First-principles data

GaAlO₃ (space group R3c)
functional: MACE-MPA-0 (machine-learned potential)
volume: 9.3 Å³/atom

Y2ScInN4 (space group Cm)
functional: PBE
volume: 13.6 Å³/atom

SrCaPd₂In (space group Cc)
functional: r2SCAN
volume: 24.4 Å³/atom

Tl₃AsSe₂S (space group Cm)
functional: PBEsol
volume: 27.1 Å³/atom

ordered In₀.₇₅Al₀.₂₅As (space group Pm)
functional: PET-OMat-S (machine-learned potential)
volume: 28.0 Å³/atom

hexagonal Pd2Ge (space group P-62m)
functional: SevenNet-l3i5 (machine-learned potential)
volume: 15.5 Å³/atom

ordered ZnSe₀.₅Te₀.₅ (space group P3m1)
functional: Stillinger-Weber (force field)
volume: 25.6 Å³/atom

hcp Ru (space group P63/mmc)
functional: PBEsol
volume: 13.3 Å³/atom
expt.: volume 13.57 Å³/atom (diffraction)

pyrite IrO₂
functional: PBEsol
volume: 9.6 Å³/atom
expt.: IrO2 (P42/mnm): volume 10.68 Å³/atom (diffraction)

LiBS₂ (space group I4̄2d)
functional: PBEsol
volume: 14.5 Å³/atom

Ru2PtNi (space group P4mm)
functional: PBE
volume: 13.6 Å³/atom

ordered Hf₀.₅Ti₀.₅O₂ (space group C2/m)
functional: MACE-MPA-0+D3(BJ) (machine-learned potential)
volume: 12.9 Å³/atom

ordered Sc₀.₅Al₀.₅N (space group Pmm2)
functional: r2SCAN
volume: 10.0 Å³/atom

Pb5S4Te (space group C2/m)
functional: LDA
volume: 25.9 Å³/atom

In₂Al₅AsP₆ (space group Cm)
functional: r2SCAN
volume: 22.2 Å³/atom

BaSrTiSnO₆ (space group F4̄3m)
functional: PBE+U
volume: 13.7 Å³/atom